First-principles data

formula	space group	case	functional	remark	result	expt.
AuFeO2	R-3m	-	BEEF-vdW	-	density of states within about 0.2 eV of the Fermi level 0.691 states/eV per atom; mean Fermi velocity 1.515 10⁵ m/s; spin polarisation near the Fermi level -32.79 %; largest spin moment on one atom 3.942 μB	-
Ti2Cd	P63/mmc	-	r²SCAN	-	net magnetic moment 0.71 μB/atom	-
YSc2InN4	Cmmm	ε_biax = +0.5% in the (001) plane	PBEsol	-	volume 12.4 Å³/atom	-
NaLi2O3	R32	-	r²SCAN	-	static dielectric constant 18.8	-
rutile-type zirconium oxide	-	-	rigid-ion Morse (force field)	-	volume 12.8 Å³/atom	ZrO2 (P21/c): volume = 11.73 Å³/atom (298 K, diffraction)
Pt5Ag	Cmmm	using the Pt5Cu cell parameters	LDA	-	density of states within about 0.2 eV of the Fermi level 1.091 states/eV per atom	-
SrTaIr2Al	I-4m2	-	PBEsol	-	bulk modulus 138 GPa	-
AuInTe2	P1	ε_biax = -0.8% in the (001) plane	PET-OMAD-S (machine-learned potential)	-	volume 29.4 Å³/atom	-
Zr3Zn	Pmmm	-	optB86b-vdW	-	formation energy -0.13 eV/atom	-
ordered Sn0.2Ge0.8Se0.8Te0.2	R3m	-	PBEsol	without LO-TO splitting	highest zone-center phonon frequency 188 cm-1	-
Cs3TlF4	R3m	-	TM	-	computed band gap 4.01 eV	-
titanium arsenide	P4/nmm	-	AM05	-	density of states within about 0.2 eV of the Fermi level 0.661 states/eV per atom; mean Fermi velocity 3.814 10⁵ m/s	-